Task: estimate the PET-OMat-S (machine-learned potential) result for NbTa$_{5}$IrPt intermetallic (space group Pmm2) (remark: without LO-TO splitting).
Answer: highest optical phonon frequency at Γ 281 cm-1

In experiments on unstrained Fe (γ (fcc), Fm-3m), the ordered moment is 0.7 μB (for Fe, approximate, metastable γ-Fe at low temperature).
Q: What does SCAN give for Fe (space group I4/mmm) (applied [100]–[001] shear of +4.5%)?
A: The average DOS within approximately ±0.4 eV of the Fermi level is 1.056 states/eV per atom and the largest single-site spin moment (m$_{max}$) is 2.186 μB.

Experiment gives unstrained LaScO3 (Pnma) a band gap of 6.0 eV (onset of optical conductivity).
Q: What does DFT-PBEsol give for orthorhombic perovskite LaScO$_{3}$ (uniaxially strained by -1.5% along [001])?
A: The computed band gap is 4.0 eV.

Task: estimate the optB88-vdW result for AuCu3-type YSn3 (space group Pm-3m) (-1.2% uniaxial strain along [111]) (remark: doubtful).
Answer: average DOS within approximately ±0.2 eV of the Fermi level 0.521 states/eV per atom

Q: What does SevenNet-0 (machine-learned potential) give for W3MoO12 (space group P4) (-1% uniaxial strain along [001])?
A: The average volume per atom is 14 A^3/atom.

Q: What does rVV10 give for SnGeO$_{2}$ (space group P4mm)?
A: The average electron effective mass is 0.31 m₀.

Task: estimate the PET-OMat-S (machine-learned potential) result for aluminum gallium phosphide (AlGaP$_{2}$) (space group P3m1).
Answer: elastic constant C$_{44}$ 39.52 GPa

Task: estimate the DFT-PBEsol result for Pd2RuIrGe2 (space group P-6m2) (on the lattice of Pd2RuNiGe2).
Answer: average distance from each atom to its closest neighbor 2.502 Å and mean Ir-site bond distance (CN = 11) 2.662 Å